Computed values

Formula, Symmetry, System, Functional, Remark, Result, expt.
WTiSe₂Te₂, "P6̄m2, hexagonal", -, PBEsol, -, density of states within about 0.2 eV of the Fermi level 0.435 states/eV per atom, -
Co3SeSn2S, R3m, -, PBEsol, -, lattice constant a 5.324 Å; lattice constant c 13.26 Å; density 8.042 g/cm³; mean distance to the nearest neighbour 2.305 Å, -
SnPtSe₄, "P3̄m1, trigonal", -, LDA, -, density of states within about 0.2 eV of the Fermi level 0.193 states/eV per atom, -
CsTlSnF₆, "P3m1, trigonal", -, PBEsol, doubtful, mean electron effective mass 1.21 electron masses, -
lead metagermanate, "Pm3̄m, cubic", -1% [001] uniaxial strain, SevenNet-0+D3(BJ) (machine-learned potential), -, volume 11.5 Å³ per atom, "unstrained PbGeO3 (R-3): volume 17.08 Å³/atom (293 K, diffraction)"
Ni₃GeO₄, "Cm, monoclinic", -2% [001] uniaxial strain, rev-vdW-DF2, -, longest distance from O to its first shell of neighbours 2.393 Å; mean transverse strain 0.706 %, -
Ba₂SrZr₃O₉, "Cmmm, orthorhombic", -, MACE-MPA-0 (machine-learned potential), without LO-TO splitting, highest zone-center phonon frequency 763 cm⁻¹, -
Pb₂ZrRuO₆, "P4/mmm, tetragonal", -, SevenNet-0 (machine-learned potential), -, volume 13.9 Å³ per atom, -
TaWRu₂, "Pmmm, orthorhombic", P = 15 GPa, PET-OMat-S (machine-learned potential), -, volume 14.8 Å³ per atom, -
InGa₂TiSb₄, "Pmm2, orthorhombic", -, PBEsol, -, formation energy 0.03 eV per atom, -
γ′-TiCo₃, -, P = 16 GPa, PW91, doubtful, largest spin moment on one atom 0.158 μB, -
Zr₂HfSiO₈, "Cmmm, orthorhombic", -, r2SCAN, -, calculated band gap 3.02 eV, -